Simulation summary

ordered Mg0.25Zn0.75S (P3m1) was studied in PET-MAD-S 1.6 (machine-learned potential), where its volume equals 20 A^3/atom.
m-ZrO2 (+3% biaxial strain in the (001) plane) was studied in HSE06@PBE, where its calculated smallest direct gap equals 5.521 eV. Experiment gives unstrained ZrO2 (monoclinic, P21/c) a smallest direct gap of 5.3 eV (electron energy loss spectroscopy).